Calculated properties

Formula; Space group; System; Theory; Atomic volume [Å³ per atom]; expt.
Ni3Cu7; C2/m, monoclinic; +3% biaxial strain in the (010) plane; DFT-PBEsol; 11; -
AuAg4; Immm, orthorhombic; -; DFT-r2SCAN; 17; -
Co2Al5; P63/mmc, hexagonal; +0.8% biaxial strain in the (11-20) plane; SevenNet-0 (machine-learned potential); 14; unstrained Co2Al5 (P63/mmc): volume 13.67 Å³/atom (diffraction)
Zr3TaNb8; R3m; +0.5% biaxial strain in the (10-10) plane; DFT-r2SCAN; 20; -
CsCl-type RhAl; -; -0.75% biaxial strain in the (001) plane; DFT-PBEsol; 13; -
Ti4InN2S; P-6m2, hexagonal; -2.4% biaxial strain in the (11-20) plane; DFT-r2SCAN; 13; -
AuSbS; C2/m, monoclinic; -; DFT-r2SCAN; 24; -
Sc2InGaN4; Imm2, orthorhombic; -; DFT-PBEsol; 14; -